With r²SCAN, we obtain for Sc₂Ir₅SiB₂ (P4/mbm) a volume of 13.1 Å³/atom. Experiment gives it a volume of 13.06 Å³/atom (diffraction).